1. Ag3AsSe3 [R3c], (0001) plane strained biaxially by +0.5%: GGA-PBEsol length of lattice vector a 11.39 Å, cell parameter along the c axis 8.328 Å, density 6.761 g/cm^3, mean distance to the closest neighbouring atom 2.496 Å, minimum distance from Se to its nearest neighbors 2.455 Å, longest center-to-vertex distance in the Se coordination polyhedron 2.735 Å [lab value: unstrained Ag3AsSe3 (R3c): a = 11.299, c = 8.759 Å (diffraction)]